Calculated properties

Formula, Space group, Theory, Result, expt.
Cd3TeSe2, Fdd2, r²SCAN+rVV10, theoretical smallest valence-to-conduction band separation at the same k-point 0.99 eV, -
lithium bismuth selenide (Li7BiSe2), I4/mmm, DFT-HSE06, theoretical smallest valence-to-conduction band separation at the same k-point 2.10 eV; theoretical SOC-corrected band gap 0.97 eV, -
Na3Cu9P4S16, P-4m2, DFT-HSE06, theoretical smallest valence-to-conduction band separation at the same k-point 2.44 eV; density ρ 3.50 g cm⁻³; energy above the lowest-energy combination of other phases 20 meV per atom, -
ordered MgSn0.5Si0.5P2, I-4, DFT-HSE06, theoretical smallest valence-to-conduction band separation at the same k-point 2.33 eV; theoretical SOC-corrected band gap 2.32 eV; density ρ 2.90 g cm⁻³; energy above the lowest-energy combination of other phases 5 meV per atom, -
Si6B15N14, P-3, DFT-HSE06, theoretical smallest valence-to-conduction band separation at the same k-point 0.97 eV, -
vanadium dioxide, P2_1/c, DFT-HSE06, theoretical smallest valence-to-conduction band separation at the same k-point 2.17 eV; density ρ 4.19 g cm⁻³; energy above the lowest-energy combination of other phases 6 meV per atom, density = 4.65 g/cm³ (specific gravity)
Li2GaRhTi2O8, P212121, r²SCAN+U, theoretical smallest valence-to-conduction band separation at the same k-point 2.38 eV, -
Cs2GeTeS2, C2/m, DFT-HSE06, theoretical smallest valence-to-conduction band separation at the same k-point 1.75 eV; theoretical SOC-corrected band gap 1.65 eV, -
LiAlGeO4, P4_122, r²SCANh, theoretical smallest valence-to-conduction band separation at the same k-point 6.30 eV; theoretical SOC-corrected band gap 6.20 eV; density ρ 4.39 g cm⁻³; energy above the lowest-energy combination of other phases 8 meV per atom, -
sodium thallium oxide (Na5TlO4), Pbca, DFT-r2SCAN, theoretical smallest valence-to-conduction band separation at the same k-point 1.61 eV, -
GaPO4, Pna21, DFT-HSE06, theoretical smallest valence-to-conduction band separation at the same k-point 6.74 eV; density ρ 2.62 g cm⁻³; energy above the lowest-energy combination of other phases 11 meV per atom, "GaPO4 (P3121): band gap = 7.1 eV; GaPO4 (α-quartz homeotype, P3121): density = 3.57 g/cm³ (single crystal, 298 K)"
sodium tantalum nitride (NaTaN2), P4_12_12, DFT-HSE06, theoretical smallest valence-to-conduction band separation at the same k-point 3.31 eV, -